Simulation summary

formula  symmetry  system  method  remark  result  experiment
rhombohedral BiAlO3  R3c  +1.2% uniaxial strain along [0001]  GGA-PBEsol  -  effective mass of electrons 0.40 m_e  -
In4Ga2P3Sb3  No. 8  (001) plane strained biaxially by +0.8%  LAK  -  total energy per atom referenced to zero strain 1.113 meV/atom; ⟨σ∥⟩ (tension positive) 0.762 GPa  -
InAgO  No. 123  -  SevenNet-l3i5 (machine-learned potential)  -  GH 11.92 GPa; Young's modulus E in the Hill approximation 33.07 GPa; C11 51.19 GPa; C12 38.67 GPa; C13 44.93 GPa; C33 117.1 GPa  -
rock-salt VO  Fm-3m  +3% biaxial strain in the (110) plane  MACE-MPA-0 (machine-learned potential)  -  total energy per atom referenced to zero strain 15.94 meV/atom; ⟨σ∥⟩ (tension positive) 8.413 GPa  -
Al7Ga2P3As6  No. 8  -4.5% [100] uniaxial strain  PET-OMAD-S (machine-learned potential)  -  total energy per atom referenced to zero strain 14.30 meV/atom; axial stress under uniaxial loading (tensile positive) -4.549 GPa  -
BaSrHf2O6  No. 123  (001) plane strained biaxially by -1%  GGA-PBE  -  cell length a 4.124 Å; cell length c 8.372 Å; crystallographic density Dx 7.906 g cm⁻³; mean nearest-neighbour (NN) spacing 2.238 Å; shortest Ba–neighbor distance in the first coordination shell 2.916 Å; d_max from Ba to its first coordination shell 2.975 Å  -
HfSSe  No. 156  P = 2 GPa  optB88-vdW  without LO-TO splitting  highest phonon wavenumber at q = 0 (without LO–TO splitting) 300 cm⁻¹  -
Pb2NbTiO6  No. 123  -  HSEsol  -  calculated band gap Eg 0.00 eV  -
TlInS2-III  P63/mmc  -  WC  -  atomic volume 23.7 Å3/atom  volume = 23.43 Å³/atom (diffraction)
K2TiMoS6  No. 123  P = 6 GPa  GGA-PBE  -  atomic volume 20.5 Å3/atom  -
HfGe2SiO8  Pmmm  -  r²SCAN  -  atomic volume 9.8 Å3/atom  -
KMnF3  Imma  -  r²SCAN  -  net spin moment 0.00 μB/atom  -
TiMoN  No. 5  -  r²SCAN  doubtful: it includes the strain energy of another functional's geometry  energy relative to the I-4m2 ordering -11.39 meV/atom  -
KYGa2Sb2  No. 25  P = 3 GPa  GGA-PBE  -  d_max from Ga to its first coordination shell 2.733 Å; (V − V0)/V0 -9.477 %  -
CaCdMo2O8  No. 82  (100) plane strained biaxially by -0.5%  GGA-PBEsol  -  cell length c 11.13 Å; crystallographic density Dx 5.274 g cm⁻³; mean nearest-neighbour (NN) spacing 1.874 Å; shortest Cd–neighbor distance in the first coordination shell 2.379 Å; d_max from Cd to its first coordination shell 2.425 Å; out-of-plane strain normal to (100) 0.509 %  -
CaBeO4  No. 14  -  MACE-MPA-0+D3(BJ) (machine-learned potential)  -  atomic volume 9.6 Å3/atom  -
Si2GeSb4  P21/m  -  GGA-PBE  -  atomic volume 32.9 Å3/atom  -
ScBN2  No. 164  -  rev-vdW-DF2  without LO-TO splitting  highest phonon wavenumber at q = 0 (without LO–TO splitting) 901 cm⁻¹  -
Mn5FeGe2  Amm2  -  GGA-PBEsol  -  cell length a 4.102 Å; lattice constant b 5.096 Å; cell length c 8.778 Å; crystallographic density Dx 8.612 g cm⁻³; mean nearest-neighbour (NN) spacing 2.469 Å; shortest Mn–neighbor distance in the first coordination shell 2.445 Å  -
B2NP  No. 187  fixed B2NAs cell  rev-vdW-DF2  -  mean nearest-neighbour (NN) spacing 1.757 Å; average distance from the P site to its 3 nearest neighbors 1.757 Å  -
rutile SnO2  P42/mnm  at 4.5 GPa  mBJ  -  effective mass of electrons 0.26 m_e  SnO2 (P42/mnm) at ambient pressure: electron mass = 0.3 m_e (density-of-states)
NiCdO4  No. 38  P = 15 GPa  vdW-DF-C09  -  density of states N(E) averaged over approximately EF ± 0.2 eV 0.486 states/eV per atom; largest local magnetic moment (spin contribution) 0.003 μ_B  -
KLiSnN2  No. 115  -  GGA-PBE  -  calculated band gap Eg 0.52 eV  -
Ga3As2Sb  No. 44  (001) plane strained biaxially by +0.75%  GGA-PBE  doubtful: the gap is so narrow that the bands may be crossed or inverted  calculated minimum vertical band gap 0.134 eV  -